Compound	Symmetry	Case	Theory	Calculated E_gap [eV]	lab value
Ba₅Sr₄Mg	P4/mmm, tetragonal	(101) slab, 12.9 Å thick film	HSE06 hybrid DFT	0.00	-
SnTiNb₂S₈	Cm, monoclinic	atomically thin sheet, 2 ML	HSE06+D3(BJ)	0.00	-
NaAl₂TaO₆	R3̄, rhombohedral	-	PBEsol0	6.88	-
Mg₂Cd₃Te₅	C2, monoclinic	(100) slab, 5.1 Å thick film	HSE06 hybrid DFT	2.33	Cd0.6Mg0.4Te (alloy, F-43m): band gap = 2.35 eV (film, 5 K)
TlCO₂H	Pnna, orthorhombic	-	r2SCAN+SOC	3.67	-
ZrNbGa	P4/nmm	(100) surface, 3.8 Å film	HSE06 hybrid DFT	0.00	-
Ir₄Pt₅	I4/mmm, tetragonal	(100) slab, 8.2 Å thick film	HSE06 hybrid DFT	0.00	-
Ca₂HgO₃	Immm, orthorhombic	-	BLYP+U	0.77	-